{"formula": "Br1 Cl3 Li1 Na3", "sg": "Imm2, #44", "xc": "r2SCAN meta-GGA", "computed band gap [eV]": 5.01}
{"formula": "ordered SnS1.25Se0.75", "sg": "Pm, #6", "case": "keeping the Mo4S5Se3 lattice", "xc": "PBE+D3(BJ)", "computed band gap [eV]": 0.00, "experimental value": "unstrained SnS1.25Se0.75 (alloy, P-3m1): optical gap = 1.71 eV (300 K, piezoreflectance)"}
{"formula": "Fe4N", "sg": "Pm-3m", "xc": "LAK", "computed band gap [eV]": 0.00}
{"formula": "Al1 Ga1 In2 O6", "sg": "P-6m2, #187", "case": "biaxial ε∥ = -1.5%, (0001) plane", "xc": "PBE0@PBE", "computed band gap [eV]": 4.02}
{"formula": "Cu2Se", "sg": "R-3m", "case": "on the lattice of Cu2S", "xc": "HSE06 hybrid DFT", "computed band gap [eV]": 1.52, "experimental value": "unstrained Cu2Se (phase not stated): band gap = 1.2 eV (possibly direct)"}
{"formula": "Co3 Ru1 Si8", "sg": "C2/m, #12", "xc": "r2SCAN meta-GGA", "computed band gap [eV]": 0.00}
{"formula": "Ge2 N4 Sn1", "sg": "Imma, #74", "case": "biaxial ε∥ = +2%, (001) plane", "xc": "DFT (PBEsol)", "computed band gap [eV]": 0.45}
{"formula": "Se5 Te4", "sg": "P1, #1", "case": "biaxial ε∥ = +0.75%, (100) plane", "xc": "mBJ", "computed band gap [eV]": 0.24}
{"formula": "Mo1 O6 Re1", "sg": "P4/mmm, #123", "case": "biaxial ε∥ = +1%, (001) plane", "xc": "DFT (PBEsol)", "computed band gap [eV]": 0.00}
{"formula": "PdP2", "sg": "C2/c", "xc": "PBE0", "computed band gap [eV]": 1.53, "experimental value": "band gap = 0.65 eV"}
{"formula": "W7Co", "sg": "C2/m", "xc": "DFT (PBEsol)", "remark": "not the ground state", "computed band gap [eV]": 0.00}
{"formula": "AgGaSe2", "sg": "Ama2", "xc": "DFT (PBEsol)", "computed band gap [eV]": 0.00, "experimental value": "AgGaSe2 (I-42d): band gap = 1.81 eV (298 K, direct)"}
{"formula": "ordered Cd0.75Zn0.25S", "sg": "P-43m, #215", "case": "sheared by +1.5% between the [001] and [110] axes", "xc": "DFT (PBEsol)", "computed band gap [eV]": 1.17}
{"formula": "As1 Ga1 In1 Sb1", "sg": "Pmm2, #25", "case": "(010) in-plane biaxial strain of +1.5%, no out-of-plane cell relaxation", "xc": "r2SCAN meta-GGA", "computed band gap [eV]": 0.00}
{"formula": "B1 rubidium chloride", "case": "biaxial ε∥ = +1.5%, (001) plane", "xc": "HSE06 hybrid DFT", "computed band gap [eV]": 6.17, "experimental value": "unstrained RbCl (rocksalt, Fm-3m): band gap = 8.2 eV (80 K, direct, Γ15(3/2)-Γ1 interband threshold, optical absorption)"}
{"formula": "Ir3NiSi4", "sg": "R3", "xc": "revTPSS", "computed band gap [eV]": 0.00}
{"formula": "Li4Br3Cl", "sg": "Pm-3m", "case": "+1.12% shear strain between [001] and [110]", "xc": "DFT (PBEsol)", "computed band gap [eV]": 5.24}
{"formula": "Fe1 Se4 Ta1", "sg": "P-6m2, #187", "case": "FM state", "xc": "vdW-DF-cx", "computed band gap [eV]": 0.00}
{"formula": "La4 O9 Y2", "sg": "R3, #146", "xc": "B3LYP+D3(BJ)-ATM", "computed band gap [eV]": 5.90}
{"formula": "GaAl7N8", "sg": "Pm", "xc": "GLLB-SC", "computed band gap [eV]": 5.71}
{"formula": "HfZr3O8", "sg": "Cmmm", "xc": "DFT (PBEsol)", "computed band gap [eV]": 3.35}
{"formula": "Al2 La1 O6 Y1", "sg": "Imm2, #44", "case": "(001) in-plane biaxial strain of +1.5%, no out-of-plane cell relaxation", "xc": "DFT (PBE)", "computed band gap [eV]": 4.21}
{"formula": "Bi1 Ga1 In1 P1", "sg": "Cm, #8", "xc": "WC", "computed band gap [eV]": 0.00}
{"formula": "Ag1 As1 I1 In1", "sg": "R3m, #160", "case": "(11-20) in-plane biaxial strain of -4.5%, no out-of-plane cell relaxation", "xc": "DFT-LDA", "computed band gap [eV]": 0.20}
{"formula": "GeBi2Te4", "case": "sheet", "xc": "HSE06 hybrid DFT", "computed band gap [eV]": 1.35}
{"formula": "LaZrNO2", "sg": "Pmma", "case": "at 5 GPa", "xc": "revPBE", "computed band gap [eV]": 1.43, "experimental value": "LaZrNO2 (Pnma) at ambient pressure: band gap = 2.8 eV"}
{"formula": "ordered AlAs0.5Sb0.5", "sg": "P-4m2, #115", "case": "+1% [110] uniaxial strain", "xc": "GW (G0W0@PBE)", "computed band gap [eV]": 1.17}
{"formula": "Hf2 Ni1 Si4 Ti1", "sg": "Pm, #6", "case": "sheared by +3.6% between the [100] and [010] axes", "xc": "DFT (PBEsol)", "computed band gap [eV]": 0.00}
{"formula": "Hf3 N4 V1", "sg": "Imm2, #44", "xc": "DFT-LDA", "computed band gap [eV]": 0.00}
{"formula": "RuSbAs", "sg": "Pmn21", "case": "-2% biaxial strain in the (010) plane", "xc": "mBJ", "computed band gap [eV]": 0.37}
{"formula": "MgZn2O3", "sg": "P3m1", "xc": "revPBE", "computed band gap [eV]": 1.23, "experimental value": "MgZn2O3 (alloy, P63mc): band gap = 3.99 eV (film, optical transmission)"}
{"formula": "Al1 Ga1 N4 Sc2", "sg": "Cm, #8", "xc": "DFT-LDA", "computed band gap [eV]": 0.89}